Simulation summary

At the r2SCAN level, the copper indium oxide CuInO₂ [R3m] shows a density of states within about 0.2 eV of the Fermi energy of 0.350 states/eV per atom and an average electron speed at the Fermi level of 1.873 10⁵ m/s.
In the lab, In0.5Ga0.5N (alloy, wurtzite, P63mc) shows a band gap of 1.75 eV (film, 295 K, optical absorption). At the HSE06@PBE level, the indium gallium nitride InGaN₂ [P3m1] ((0001) biaxial strain, ε = -2%) shows a calculated electronic band gap of 1.3 eV.
At the PET-MAD-S 1.6 (machine-learned potential) level, MgPt₃N₃F₃ [Pm] ((001) biaxial strain, ε = -2%) shows a strain energy of 13.11 meV/atom and an average in-plane normal stress (+ tensile, − compressive) of -7.735 GPa.
According to r2SCAN, Pt₂GeSi [Pmma] (remark: doubtful) has a density of states within about 0.2 eV of the Fermi energy of 0.165 states/eV per atom.